Compound & Space group & Case & Functional & Calculated smallest direct gap [eV] & experiment \\
\hline
Al2 Ca1 S4 & R-3m & shear strain of +4.5% between the [1-100] and [0001] directions & rVV10 & 1.421 & unstrained Al2 Ca1 S4 (Fddd): band gap = 4.63 eV (single crystal, 300 K, optical energy gap) \\
In1 N6 Y5 & P2/m & (010) in-plane biaxial strain of +1.6% & r2SCAN+D3(BJ) & 1.013 & - \\